First-principles data

NaCl-type CsCl, at 2 GPa | PBE | mean atomic volume 39 Å^3/atom [expt.: CsCl (Fm-3m) at ambient pressure: volume = 43.24 Å³/atom (diffraction)]
CdSmPd [P-62m] | r²SCAN | magnetization M 2.0 Bohr magnetons per atom
Mo2 N1 [R-3m, No. 166], ε_[0001] = +0.75%, uniaxial | PBE | calculated band gap Eg 0.0 eV [expt.: unstrained Mo2 N1 (phase not stated): band gap = 0 eV (a metal, no gap)]
Ge3 N4 O2 Si1 [P1, No. 1], ε_[010] = +0.8%, uniaxial | PBE | calculated Eg (direct) 3.062 eV